Calculated properties

formula  space group  system  theory  remark  result  measured
Mg2GeO4 (magnesium orthogermanate)  No. 74  at p = 8 GPa  r2SCAN  without LO-TO splitting  highest phonon wavenumber at q = 0 (without LO–TO splitting) 839 cm^-1  Mg2GeO4 (Fd-3m) at ambient pressure: highest zone-centre phonon 777 cm⁻¹ (powder, Raman)
Zr2Hf  No. 191  -  HSE06  -  ΔHf -0.03 eV/atom  -
K2CsAs  No. 225  -  HLE16  -  calculated Eg (direct) 1.692 eV  -
Zr3Mg  No. 139  under biaxial strain of +1.5% in the (001) plane  BEEF-vdW  -  softest optical mode frequency at q = 0 (negative if unstable) 111.8 cm^-1  -
ordered BaAl0.5In1.5Se2Te2  No. 6  -  r2SCAN  -  mean separation ⟨d⟩ between aluminum and its 4 closest neighbors 2.539 Å; mean separation ⟨d⟩ between indium and its 4 closest neighbors 2.712 Å  -
Ta3W5  Pmm2  -  PET-OMAD-S (machine-learned potential)  -  softest optical mode frequency at q = 0 (negative if unstable) 108.8 cm^-1  -
Mn2YSi2  No. 139  -  r2SCAN  doubtful; without LO-TO splitting  highest phonon wavenumber at q = 0 (without LO–TO splitting) 370 cm^-1  -
Hf2CB  No. 141  in the unit cell of Hf2CN  PBEsol  -  phonon-limited in-plane resistivity ρab at 300 K 5.062 μΩ cm; ρc (phonon-limited, 300 K) 9.388 μΩ cm; electron-phonon coupling parameter 0.243; mean free path le of conduction electrons at 300 K 18.79 nm  -
Ti5Te  No. 65  at p = 8 GPa  PBEsol  -  N(E) within ~0.2 eV of EF 1.361 states/eV per atom  -
SnPb3STeSe2  Pmm2  +2% uniaxial strain along [100]  r2SCAN  without LO-TO splitting  highest phonon wavenumber at q = 0 (without LO–TO splitting) 199 cm^-1  -
AuLaSi  No. 119  -  vdW-DF2  -  ΔHf -0.74 eV/atom  -
ordered Ba0.5Sr0.5MoO4  No. 6  under biaxial strain of -1.6% in the (100) plane  r2SCAN  -  E_strained − E_unstrained 1.217 meV/atom; half-trace of the in-plane stress tensor (compression negative) -0.721 GPa  -